Within r²SCAN, anti-Ruddlesden-Popper Ca4Sb2O (space group I4/mmm) (remark: without LO-TO splitting) is found to have a maximum zone-center phonon frequency (no LO-TO splitting) of 352 cm⁻¹.
Rb2PtC2 (space group P-3m1) (constrained to the Cs2PtC2 lattice) was studied in r²SCAN (remark: without LO-TO splitting), where its maximum zone-center phonon frequency (no LO-TO splitting) equals 1792 cm⁻¹. In the lab, unstrained Rb2PtC2 (P-3m1) shows a highest zone-centre phonon of 1833 cm⁻¹ (powder, Raman).
ordered Si0.5Ge0.5 (space group P-6m2) ((10-10) in-plane biaxial strain of -1.5%) was studied in GFN1-xTB (tight binding) (remark: without LO-TO splitting), where its maximum zone-center phonon frequency (no LO-TO splitting) equals 401 cm⁻¹. Measurements on Si0.5Ge0.5 (diamond-type random alloy, Fd-3m) find a highest zone-centre phonon of 490 cm⁻¹ (film, 300 K, Raman scattering).
Pt2PdNiGe4 (space group Pm) was studied in PET-OMat-S (machine-learned potential) (remark: without LO-TO splitting), where its maximum zone-center phonon frequency (no LO-TO splitting) equals 250 cm⁻¹.
Within AM05, zincblende CdS (space group F-43m) (under uniaxial strain of +2% in the [111] direction) (remark: without LO-TO splitting) is found to have a maximum zone-center phonon frequency (no LO-TO splitting) of 233 cm⁻¹. Measurements on CdS (F-43m) find a highest zone-centre phonon of 246 cm⁻¹ (film, 4.1 nm, 100 K, in situ resonant Raman).
ordered SnSe0.75S0.25 (space group Pm-3m) (constrained to the Pb4Se3S lattice) was studied in GGA-PBEsol (remark: without LO-TO splitting), where its maximum zone-center phonon frequency (no LO-TO splitting) equals 91 cm⁻¹.
Within GGA-PBE, tetragonal YOCl (remark: without LO-TO splitting) is found to have a maximum zone-center phonon frequency (no LO-TO splitting) of 504 cm⁻¹.
An isolated sheet of InS was studied in GGA-PBE (remark: without LO-TO splitting), where its maximum zone-center phonon frequency (no LO-TO splitting) equals 280 cm⁻¹.
Within GGA-PBE, B2 LiMg (space group Pm-3m) (remark: without LO-TO splitting) is found to have a maximum zone-center phonon frequency (no LO-TO splitting) of 318 cm⁻¹.
NiAs-type NiBi (under uniaxial strain of +1% in the [0001] direction) was studied in r²SCAN (remark: without LO-TO splitting), where its maximum zone-center phonon frequency (no LO-TO splitting) equals 201 cm⁻¹.
HfPtS4 (space group P2/m) (under uniaxial strain of +1% in the [100] direction) was studied in MACE-MPA-0+D3(BJ) (machine-learned potential) (remark: without LO-TO splitting), where its maximum zone-center phonon frequency (no LO-TO splitting) equals 339 cm⁻¹.
Within MACE-MPA-0 (machine-learned potential), CrWFe2Ga4Ge4 (space group I-42m) (remark: without LO-TO splitting) is found to have a maximum zone-center phonon frequency (no LO-TO splitting) of 233 cm⁻¹.
Within PET-MAD-S 1.6+D3(BJ) (machine-learned potential), CuBiSbCl (space group P3m1) (remark: without LO-TO splitting) is found to have a maximum zone-center phonon frequency (no LO-TO splitting) of 199 cm⁻¹.
Within GGA-PBEsol, ordered Cd0.5Hg0.5S (space group P3m1) ((10-10) in-plane biaxial strain of +1.6%) (remark: without LO-TO splitting) is found to have a maximum zone-center phonon frequency (no LO-TO splitting) of 284 cm⁻¹.
HfTaNb2C4 (space group Cmmm) was studied in MACE-MPA-0 (machine-learned potential) (remark: without LO-TO splitting), where its maximum zone-center phonon frequency (no LO-TO splitting) equals 703 cm⁻¹.
Within r²SCAN, willemite-II Si3N4 (at p = 16 GPa) (remark: without LO-TO splitting) is found to have a maximum zone-center phonon frequency (no LO-TO splitting) of 1008 cm⁻¹. In experiments on Si3N4 (P63/m) at ambient pressure, the highest zone-centre phonon is 1047 cm⁻¹ (Raman).
A sheet of MoS2 (+1.6% biaxial strain in its plane) was studied in GGA-PBE (remark: without LO-TO splitting), where its maximum zone-center phonon frequency (no LO-TO splitting) equals 454 cm⁻¹.
Within PET-OMat-S (machine-learned potential), InSc2N3 (space group Immm) (on the lattice of YSc2N3) (remark: without LO-TO splitting) is found to have a maximum zone-center phonon frequency (no LO-TO splitting) of 499 cm⁻¹.
Na2WSe4 (space group Fd-3m) was studied in PET-MAD-S 1.6 (machine-learned potential) (remark: without LO-TO splitting), where its maximum zone-center phonon frequency (no LO-TO splitting) equals 310 cm⁻¹.
Within r²SCAN, InAlP2 (space group P-4m2) (remark: without LO-TO splitting) is found to have a maximum zone-center phonon frequency (no LO-TO splitting) of 413 cm⁻¹.
Al2NP (space group P3m1) was studied in PET-OMAD-S (machine-learned potential) (remark: without LO-TO splitting), where its maximum zone-center phonon frequency (no LO-TO splitting) equals 656 cm⁻¹.
CSi3 (space group P3m1) was studied in PET-MAD-S 1.6 (machine-learned potential) (remark: without LO-TO splitting), where its maximum zone-center phonon frequency (no LO-TO splitting) equals 758 cm⁻¹.
InGaAlSb3 (space group Imm2) ((100) in-plane biaxial strain of +1%) was studied in GGA-PBEsol (remark: without LO-TO splitting), where its maximum zone-center phonon frequency (no LO-TO splitting) equals 310 cm⁻¹.
2H-GaP (under uniaxial strain of +0.5% in the [11-20] direction) was studied in GFN1-xTB (tight binding) (remark: without LO-TO splitting), where its maximum zone-center phonon frequency (no LO-TO splitting) equals 314 cm⁻¹. Measurements on unstrained GaP (zinc blende, F-43m) find a highest zone-centre phonon of 367 cm⁻¹ (Raman spectroscopy).